Simulation summary

According to GW (G0W0 from HSE06), BSe [P-3m1] has a calculated electronic band gap of 3.27 eV.
According to MS1, TiPtSSe3 [P3m1] (remark: doubtful: so small a gap may close between the k-points) has a calculated electronic band gap of 0.05 eV.
At the rev-vdW-DF2 level, CuNaBa4O6 [C2/m] shows a calculated electronic band gap of 1.07 eV.
According to hybrid DFT (HSE06), Sn2SiGe2 [R3m] (at 8 GPa) has a calculated electronic band gap of 0.00 eV.
According to HSE03, Co2NiSi2 [P3m1] has a calculated electronic band gap of 0.00 eV.
At the TASK level, Al2InP2Sb [Cm] shows a calculated electronic band gap of 1.92 eV.
According to rev-vdW-DF2, BaSbO3 [R-3] ((11-20) plane strained biaxially by -2.25%) has a calculated electronic band gap of 0.91 eV. When unstrained BaSbO3 (breathing-distorted cubic perovskite, Fm-3m) is measured, the smallest direct gap is 2.54 eV (powder, 300 K, diffuse reflectance spectroscopy).
According to DD-RSH-CAM+SOC, Sn2TiHfC4 [P3m1] ((11-20) plane strained biaxially by -1%) has a calculated electronic band gap of 1.74 eV.
According to hybrid DFT (HSE06), CuLiZr4 [Cmmm] has a calculated electronic band gap of 0.00 eV.
At the M06-2X level, BiAuSrBa [F-43m] shows a calculated electronic band gap of 2.53 eV.
According to M06-SX, K2NiF4-type Ca2SiO4 has a calculated electronic band gap of 6.50 eV.
At the SOGGA level, LaSr3O4 [C2/m] shows a calculated electronic band gap of 0.00 eV.